Q: What does r2SCAN+U fit to orders, mean field give for CsCr2F6 (Imma)?
A: The mean-field estimate of the Curie point from J_ij fitted to spin-configuration energies is 75 K.

Task: estimate the r2SCAN+rVV10 result for ReRhFeO6 (No. 113).
Answer: largest altermagnetic band splitting 0.28 eV, mean altermagnetic band splitting 0.050 eV and energy of the lowest non-altermagnetic order relative to the lowest altermagnetic order 4.8 meV per magnetic atom

Task: estimate the DFT-PBE result for SnCrCa2O6 (No. 14).
Answer: net magnetic moment μ 0.20 μB per atom

Q: What does r2SCAN+rVV10 give for TaAgCl7 (No. 12)?
A: The calculated lowest direct bandgap is 1.35 eV.

Q: What does DFT-PBE give for Dy3RuAl3Si2 (P-62m)?
A: The formation enthalpy is -0.75 eV atom⁻¹.

Task: estimate the DFT-HSE06 result for NaBaYWO6 (F-43m).
Answer: formation enthalpy -2.75 eV atom⁻¹

Task: estimate the PBEsol+DMFT at 600 K, paramagnetic result for VCoCa2O5 (No. 46) (double counting: following, kelvin: 600).
Answer: E_g (DMFT, paramagnetic) 0.3 eV, largest long-time local moment (z component, paramagnetic DMFT) 2.8 Bohr magnetons and largest instantaneous local magnetic moment along one axis from DMFT 2.87 Bohr magnetons

Task: estimate the DFT-r2SCAN result for Cs2PaO2F5 (No. 1).
Answer: volumetric mass density 5.37 g/cm3, decomposition energy (negative if stable) 74 meV per atom and crystal binding energy relative to isolated atoms 4.99 eV atom⁻¹

Task: estimate the DFT-r2SCAN result for In2PdLa (No. 63).
Answer: atomic volume 23.9 Å^3/atom
As measured, it has a volume of 23.24 Å³/atom (diffraction).

Task: estimate the DFT-PBEsol result for potassium hexabromostannate (No. 7).
Answer: calculated lowest direct bandgap 1.91 eV

Task: estimate the r2SCAN+U+rVV10 result for monoclinic lithium manganese(III) oxide (No. 12).
Answer: calculated lowest direct bandgap 2.05 eV

Task: estimate the r2SCAN+U result for Fe8O11 (No. 5).
Answer: volumetric mass density 4.61 g/cm3 and decomposition energy (negative if stable) 67 meV per atom

Task: estimate the DFT-r2SCAN result for NiNbB(130) surface (No. 63) (without spin polarization).
Answer: surface energy 3.17 J/m^2

Q: What does DFT-r2SCAN give for Pb2Rb2O3 (No. 199)?
A: The net magnetic moment μ is 0.00 μB per atom.

Task: estimate the DFT-r2SCAN result for PuAsS (No. 129).
Answer: net magnetic moment μ 0.00 μB per atom

Task: estimate the DFT-HSE06 result for AgTmF4 (No. 31) (remark: 4f levels left out).
Answer: calculated bandgap energy 4.34 eV

Task: estimate the DFT-r2SCAN result for cobalt disulfide (No. 58).
Answer: volumetric mass density 4.73 g/cm3, decomposition energy (negative if stable) -25 meV per atom, crystal binding energy relative to isolated atoms 4.00 eV atom⁻¹ and DOS(E_F) 0.33 per eV per atom
In the lab, CoS2 (cattierite, Pa-3) shows a density of 4.821 g/cm³.

Q: What does HSE06+D3 give for bismuth oxide (No. 129)?
A: The calculated lowest direct bandgap is 1.51 eV, the volumetric mass density is 9.68 g/cm3 and the decomposition energy (negative if stable) is 118 meV per atom.
When Bi2O3 (bismite, P21/c) is measured, the density is 9 g/cm³. When Bi2O3 (β, tetragonal, P-421c) is measured, the band gap is 2.58 eV.

Task: estimate the DFT-r2SCAN result for CrTiSc2C4 (No. 71) (without spin polarization).
Answer: volumetric mass density 4.61 g/cm3, crystal binding energy relative to isolated atoms 6.33 eV atom⁻¹ and DOS(E_F) 0.25 per eV per atom

Task: estimate the r2SCAN+U+rVV10 result for VO (P-6m2).
Answer: maximum local magnetic moment 2.12 Bohr magnetons, saturation magnetic polarisation J_s 0.00 T and energetic preference for ferromagnetism over the lowest-lying alternative ordering -471 meV per magnetic atom

Q: What does DFT-PBE give for strontium orthotellurate (No. 148)?
A: The net magnetic moment μ is 0.00 μB per atom.

Task: estimate the r2SCAN+D4 result for bismuth bromide (No. 12).
Answer: volumetric mass density 5.14 g/cm3 and decomposition energy (negative if stable) -320 meV per atom
When BiBr3 (P21/c) is measured, the density is 5.7 g/cm³ (298 K).

Q: What does r2SCAN+rVV10 give for RbVF3 (P63/mmc)?
A: The atomic volume is 14.9 Å^3/atom.
Measurements on RbVF3 (Pm-3m) find a volume of 14.63 Å³/atom (diffraction).

Q: What does r2SCAN+rVV10 give for Br2·H2O (Cmcm)?
A: The formation enthalpy is -0.57 eV atom⁻¹.

Q: What does DFT-PBE give for Mn3K2S4 (No. 72)?
A: The net magnetic moment μ is 0.00 μB per atom.

Q: What does DFT-r2SCAN give for La2CaSe4 (No. 122) (without spin polarization)?
A: The volumetric mass density is 5.66 g/cm3 and the crystal binding energy relative to isolated atoms is 5.19 eV atom⁻¹.

Task: estimate the a learned potential, which relaxed it where DFT didn't result for NiNa2F5 (No. 83).
Answer: volume V from ML-potential-only geometry optimization 13.84 Å^3/atom, E_form (relaxed and evaluated with an ML potential) -2.388 eV atom⁻¹ and energy above the convex hull after relaxation with a machine-learned potential alone 86 meV per atom

Task: estimate the rev-vdW-DF2 result for ZrNI (R-3m).
Answer: net magnetic moment μ 0.00 μB per atom

Task: estimate the r2SCAN+rVV10 result for CdMoBr6 (P312).
Answer: volumetric mass density 4.88 g/cm3, decomposition energy (negative if stable) 20 meV per atom, crystal binding energy relative to isolated atoms 2.81 eV atom⁻¹ and DOS(E_F) 0.54 per eV per atom

Q: What does DFT-PBE give for FeTbH3 (No. 221)?
A: The volumetric mass density is 8.09 g/cm3, the decomposition energy (negative if stable) is 86 meV per atom and the DOS(E_F) is 0.05 per eV per atom.

Task: estimate the DFT-r2SCAN result for UPaBaO6 (No. 129).
Answer: atomic volume 17.9 Å^3/atom

Task: estimate the DFT-r2SCAN result for NiPt6Cu (Fm-3m).
Answer: atomic volume 14.3 Å^3/atom